TlCu3O2 (space group P-3m1); r²SCAN+rVV10; net magnetic moment: 0.00 μB/atom
HgMo2Te4 (space group P-3m1); r²SCAN+rVV10; volume: 26.1 Å³/atom
Ca13Pb2Ti15Tc2O48 (space group P1), pH: 7; a Pourbaix diagram (r²SCAN, with tabulated energies of ions and oxides); driving force to decompose in water at pH 7 and 1.23 V: 0.22 eV per atom; share of its atoms other than O and H that dissolve or leave as gas at pH 7 and 1.23 V: 47 %; volume of the solids with oxygen that it turns into at pH 7 and 1.23 V, over its own: 0.6
K3SiH3S2 (space group I4cm); HSEsol; formation energy: -0.71 eV/atom
Tl2CdO2 (space group R-3m); DFT-r2SCAN; electronic permittivity by r2SCAN: 7.65
TiWO5 (space group Pnma); r²SCAN+U; calculated band gap: 2.86 eV
Zr2TaC2 (space group C2/c), (10-1)-oriented surface; DFT-r2SCAN; surface energy: 1.99 J/m2
Cs2C14Te3 (space group P1); r²SCAN+rVV10; shear modulus: 37 GPa; Young's modulus: 91 GPa
Ac2O3 (space group P21/m); r²SCAN+rVV10; formation energy: -3.56 eV/atom
PaCo2Si2 (space group I4/mmm); DFT-r2SCAN; largest atomic moment: 0.92 μB; magnetisation: 0.19 T; size of the spin polarisation at Fermi level: 21 %; lead of parallel spins over the best other order: 27 meV per magnetic atom
Tc3Co (space group P63/mmc), (10-10)-oriented surface; DFT-r2SCAN; surface energy: 2.72 J/m2
NiRh3O8 (space group Pmmm); DFT-r2SCAN; formation energy: -0.90 eV/atom
wurtzite aluminium arsenide (space group P63mc); DFT-r2SCAN; bulk modulus: 76 GPa; vs measured: AlAs (F-43m): bulk modulus 75.3 GPa
Sr4Th3Sn2As8 (space group P-3m1); HSEsol; net magnetic moment: 0.00 μB/atom
chalcopyrite GaAlAs2; an optimally tuned hybrid with spin-orbit coupling; calculated band gap: 2.13 eV
V2Mo2C3 (space group C2/m), (101)-oriented surface; DFT-r2SCAN; work function: 4.27 eV